[PET-MAD-S 1.6 (machine-learned potential)] Cd6S5Se in P3m1, #156 (remark: without LO-TO splitting): highest phonon wavenumber at q = 0 (without LO–TO splitting) = 298 1/cm
[MACE-MPA-0 (machine-learned potential)] Mg4SeTe3 in P-4m2, #115, +1.5% biaxial strain in the (100) plane, other dimensions held (remark: without LO-TO splitting): highest phonon wavenumber at q = 0 (without LO–TO splitting) = 268 1/cm
[PBE+D3] PbHgTe2 in P3m1, #156 (remark: without LO-TO splitting): highest phonon wavenumber at q = 0 (without LO–TO splitting) = 137 1/cm
[rev-vdW-DF2] h-BN in P63/mmc, #194, +2% biaxial strain in the (0001) plane, other dimensions held (remark: without LO-TO splitting): highest phonon wavenumber at q = 0 (without LO–TO splitting) = 1239 1/cm; vs measured: unstrained BN (hexagonal, P63/mmc): highest zone-centre phonon = 1370 cm⁻¹ (Lorentz oscillator parameters from literature infrared data)
[Stillinger-Weber (force field)] CdHgSSe in P3m1, #156, -2% biaxial strain in the (0001) plane (remark: without LO-TO splitting): highest phonon wavenumber at q = 0 (without LO–TO splitting) = 351 1/cm
[r2SCAN+rVV10] ZrGeTe in P4/nmm, #129 (remark: without LO-TO splitting): highest phonon wavenumber at q = 0 (without LO–TO splitting) = 239 1/cm
[rVV10] GaAlB2N4 in Pmm2 (remark: without LO-TO splitting): highest phonon wavenumber at q = 0 (without LO–TO splitting) = 1290 1/cm
[r²SCAN] cubic antiperovskite Ba3NAs, +1% uniaxial strain along [111] (remark: without LO-TO splitting): highest phonon wavenumber at q = 0 (without LO–TO splitting) = 118 1/cm